Q: What does PBEsol+D3(BJ) give for a 2D sheet of Sn<sub>2</sub>S<sub>3</sub>Se in Pm (3 layers)?
A: The calculated direct band gap is 0.905 eV.

Task: estimate the HSE06+D4 result for InCuPI in R3m.
Answer: calculated direct band gap 1.641 eV

In experiments on CsBr (Pm-3m), the band gap is 7.5 eV (mean value).
Q: What does HSE06@PBE give for CsCl-type CsBr?
A: The calculated direct band gap is 5.776 eV.

Task: estimate the LDA result for a 2D sheet of MoSTe in R3m (2 layers) (remark: doubtful: the gap is so narrow that the bands may be crossed or inverted).
Answer: calculated direct band gap 0.502 eV

Q: What does LDA give for SnSSe in P2<sub>1</sub>/m?
A: The calculated direct band gap is 0.706 eV.

In the lab, GaLiO2 (Pna21) shows an optical gap of 5.6 eV (at an unstated temperature, on a sample made by ion exchange).
Q: What does HSE06@PBE give for alpha-GaLiO<sub>2</sub>?
A: The calculated direct band gap is 5.902 eV.

Task: estimate the PBE0@PBE result for a 2D sheet of AlSe (aluminum selenide) in C2/m (1 layer).
Answer: calculated direct band gap 4.029 eV

Measurements on bulk BaTa2O6 (tetragonal, P4/mbm) find a band gap of 3.8 eV.
Task: estimate the PBE result for the (100) surface of BaTa2O6 in Pbam (12.2 Å film).
Answer: calculated direct band gap 3.257 eV

Measurements on GaSe (R3m) find a band gap of 2.1 eV (Photoluminescence).
Task: estimate the r2SCAN result for γ-GaSe in R3m.
Answer: calculated direct band gap 1.251 eV

Task: estimate the HSE06 result for the (11-20) surface of SrMgSeTe in R3m (4.3 Å film).
Answer: calculated direct band gap 2.857 eV

Q: What does PBE+D3(BJ) give for the (100) surface of In2Te5 in I4/m (8.0 Å film)?
A: The calculated direct band gap is 1.220 eV.

When bulk CdSnP2 (chalcopyrite, I-42d) is measured, the band gap is 1.17 eV (direct, lowest interband transition A).
Task: estimate the WC result for the (11-20) surface of CdSnP2 in P3m1 (4.1 Å film).
Answer: calculated direct band gap 1.711 eV